Computed values

GGA-PBEsol gives InSb-IV in Cmcm, no. 63 (uniaxial strain ε = +0.8% along [001]) a density of states within about 0.4 eV of the Fermi level of 0.379 states/eV per atom, an energy relative to the unstrained cell of 0.380 meV/atom and a uniaxial stress, positive in tension of 0.487 GPa.
GGA-PBEsol gives fct FePt ((001) biaxial strain, ε = +0.5%) (remark: without LO-TO splitting) a top optical phonon of 238 cm⁻¹.
GGA-PBE predicts that cinnabar-type CdTe in P3121 (-1.5% biaxial strain in the (10-10) plane) has a lattice constant c of 10.28 Å, a density of 6.336 g/cm³, a mean distance to the nearest neighbour of 2.862 Å, a shortest distance from Te to its first shell of neighbours of 2.857 Å, a longest distance from Te to its first shell of neighbours of 2.880 Å and a strain normal to the (10-10) plane of 1.514 %. In experiments on unstrained CdTe (zincblende, F-43m), the density is 5.854 g/cm³.
LDA predicts that orthorhombic Sn3C2 in Imm2, no. 44 has a density of states within about 0.2 eV of the Fermi level of 0.430 states/eV per atom.
r²SCAN predicts that orthorhombic ordered Pd2Ge0.75Si0.25 in Pmm2, no. 25 (at p = 16 GPa) has a longest distance from Pd to its first shell of neighbours of 2.823 Å and a change in volume of -7.680 %.
PBE+D3(BJ) gives trigonal ordered Ga0.5Al0.5As in P3m1, no. 156 ((0001) biaxial strain, ε = -2.4%) (remark: without LO-TO splitting) a top optical phonon of 375 cm⁻¹.
r²SCAN predicts that orthorhombic B5P2As2Sb in Imm2, no. 44 has a calculated smallest direct gap of 0.566 eV.
RPBE predicts that hexagonal TiCu in P-6m2, no. 187 (at p = 5 GPa) has a volume of 14 Å³ per atom. In the lab, TiCu (P4/mmm) at ambient pressure shows a volume of 14.08 Å³/atom (diffraction).
GGA-PBEsol predicts that trigonal LiAu2 in P-3m1, no. 164 has a bulk modulus of 109 GPa.
LDA gives orthorhombic CdHgZnTe3 in Imm2, no. 44 (remark: without LO-TO splitting) a top optical phonon of 178 cm⁻¹.
GGA-PBE predicts that monoclinic SnSi2 in C2/m, no. 12 has a calculated band gap of 0.3 eV.
RPBE predicts that tetragonal Co2Cu in I4/mmm, no. 139 has a net moment of 1.1 μB per atom.
GGA-PBEsol gives MoRh in R-3m (+2% biaxial strain in the (0001) plane, other dimensions held) (remark: without LO-TO splitting) a top optical phonon of 161 cm⁻¹.
WC predicts that trigonal LiSi2 in P-3m1, no. 164 has a lowest optical phonon at the zone centre (negative if imaginary) of 204.6 cm⁻¹.
WC gives monoclinic MoTiCr2N4 in P2/m, no. 10 (cell parameters taken from HfTiCr2N4) a density of states within about 0.2 eV of the Fermi level of 0.511 states/eV per atom, a spin polarisation near the Fermi level of 24.69 % and a largest spin moment on one atom of 2.424 μB.
GGA-PBEsol predicts that monoclinic Pd3CoB4 in Pm, no. 6 has a density of 9.090 g/cm³, a mean distance to the nearest neighbour of 1.988 Å, a lattice constant a of 4.198 Å, a lattice constant b of 3.088 Å, a lattice constant c of 5.960 Å and a β of the conventional cell of 94.96 °.